Calculated properties

MgZn2O3 [Cm] | DFT-PBE | volume 12 Å³/atom
ZrSi₂O₆ [C2/c, No. 15] | MACE-MPA-0 (machine-learned potential) | volume 13 Å³/atom
ordered Mg₀.₅Zn₀.₅Ir₂O₄ [F-43m, No. 216] | DFT-PBEsol (remark: doubtful) | lattice constant a 8.628 Å | mean distance from the Ir site to its 6 nearest neighbours 2.062 Å
cesium calcium fluoride [Pm-3m, No. 221], using the CsPbF₃ cell parameters | DFT-PBEsol | mean electron mass 0.48 m_e
Nb2ZrO6 [Immm], -2.25% biaxial strain in the (001) plane | DFT-PBE (remark: doubtful) | energy relative to the unstrained cell 13.11 meV/atom
Ir₂Ni [P-3m1, No. 164], using the Co₂Ni cell parameters | WC | density of states within about 0.2 eV of the Fermi level 0.966 states/eV per atom | mean Fermi velocity 5.008 10⁵ m/s
CdSnO₂, 2D form | DFT-PBE | mean distance to the nearest neighbour 2.232 Å | height between the outermost atoms 1.742 Å | lattice constant a 4.163 Å | mean distance from the Cd site to its 4 nearest neighbours 2.204 Å
ordered Hf₀.₂₅Zr₀.₇₅N [Cmmm, No. 65], -1.6% isotropic strain within the (010) plane | PET-OMat-S (machine-learned potential) | volume 12 Å³/atom
ordered PbZr₀.₅Ti₀.₅O₃ [P4mm, No. 99], -1.2% isotropic strain within the (001) plane | DFT (r2SCAN) | volume 14 Å³/atom
TaSiCSn [P3m1, No. 156] | rev-vdW-DF2 | density of states within about 0.4 eV of the Fermi level 0.681 states/eV per atom
AlB6N6Sb [Fmm2] | PBE+D3(BJ) | density of states within about 0.4 eV of the Fermi level 0.109 states/eV per atom
Ti₄CN₃ [C2/m, No. 12], +2.25% isotropic strain within the (001) plane | DFT (LDA) | density of states within about 0.2 eV of the Fermi level 0.383 states/eV per atom
PbSnSeTe [P4/mmm], at 2 GPa | DFT-PBEsol | calculated band gap 0.0 eV
cubic Laves phase TaCo₂ | DFT (r2SCAN) | calculated band gap 0.0 eV
Ac₂ZnGe [Fm-3m, No. 225] | DFT-PBEsol | elastic constant C44 26.81 GPa | Poisson's ratio (Hill average) 0.312 | longitudinal speed of sound in a polycrystal 3.055 km/s | transverse speed of sound in a polycrystal 1.596 km/s | elastic Debye temperature 174.8 K
rock-salt TiN [Fm-3m], -4.5% biaxial strain in the (001) plane | DFT (r2SCAN) | volume 9 Å³/atom; vs experiment: unstrained TiN (Fm-3m): volume 9.49 Å³/atom (diffraction)